Computed values

compound & symmetry & theory & result & expt. \\
\hline
rock salt EuO & - & r²SCAN & lattice constant a 5.052 Å & a = 5.14 Å (NaCl type, 298 K) \\
orthorhombic BaMgF$_4$ & Cmc2$_1$, no. 36 & HSE06 & lattice constant a 4.115 Å; lattice constant b 14.710 Å; lattice constant c 5.858 Å & a = 4.127, b = 14.514, c = 5.82 Å (250 K, diffraction, on the paper's own axes) \\